Computed values

When Ag$_2$MgI$_4$ in I$\bar{4}$ (ion: Mn2+) is calculated with a hybrid's calculation of manganese's light (HSE06 ΔSCF on r2SCAN+U's structure, scaled to measurement), the energy of Mn²⁺'s emission is 2.23 eV.
When SnTaS$_2$ in P6$_3$/mmc is calculated with r2SCAN+rVV10, the density is 7.29 g/cm³, the energy above competing phases is -19 meV/atom, the cohesive energy is 5.46 eV/atom and the states at Fermi level is 0.24 per eV per atom. Experimentally, SnTaS2 (P63/mmc) has a density of 7.31 g/cm³ (density from cell, neutron powder diffraction).
When La$_3$Pd$_2$Ga in Cmcm is calculated with DFT-r2SCAN, the calculated band gap is 0.00 eV.
When ReAlSi in I4$_1$/amd is calculated with DFT-r2SCAN, the net magnetic moment is 0.00 μB per atom.
We ran DFT-r2SCAN on the (112) surface of CoGaGe in Pnma (no spin) and found that its surface energy is 0.92 J/m².
When Hf4ReZn3 in Pmmm is calculated with DFT-PBEsol, the volume is 17.3 Å³ per atom.
When La2Th in I4/mmm is calculated with r2SCAN+rVV10, the density is 8.21 g/cm³, the energy above competing phases is 0 meV/atom, the cohesive energy is 4.94 eV/atom and the states at Fermi level is 0.96 per eV per atom.
When CuZn$_{23}$Mo$_7$TcN$_{32}$ in Cm is calculated with r2SCANh, the calculated band gap with spin-orbit coupling is 1.89 eV and the energy above competing phases is 15 meV/atom.
When La$_2$GaAlO$_6$ in C2/m is calculated with r2SCAN+U, the volume is 11.3 Å³ per atom.
We ran r2SCAN+D4 on Bi$_2$PtO$_4$ in P$\bar{1}$ and found that its volume is 14.9 Å³ per atom.
When Na$_6$CrO$_4$(O$_2$)$_2$ in P2$_1$/m is calculated with DFT-HSE06, the calculated least direct gap is 1.66 eV, the density is 2.45 g/cm³ and the energy above competing phases is 43 meV/atom.
We ran rev-vdW-DF2 on PtGe$_2$Te$_2$I$_2$Br$_2$ in P$\bar{3}$m1 and found that its density is 6.11 g/cm³ and its energy above competing phases is 26 meV/atom.